Calculated properties

[r²SCAN] CdCrO4 (Cmcm): volume = 14.3 Å³ per atom [measured: volume = 14.29 Å³/atom (diffraction)]
[r2SCAN+rVV10] TlHfSe₂ (P3m1): net moment = 0.00 μB per atom
[r²SCAN] Mg₄PdPt₄ (001) (I4/mmm): work function = 5.26 eV
[r²SCAN] ZrNiGa (P6̄2m), point defect Hᵢ: binding energy of one added H atom = 0.58 eV, volume that one added H atom takes up = 2.2 Å³, change of the cell's net moment with one H atom added = 0.00 μB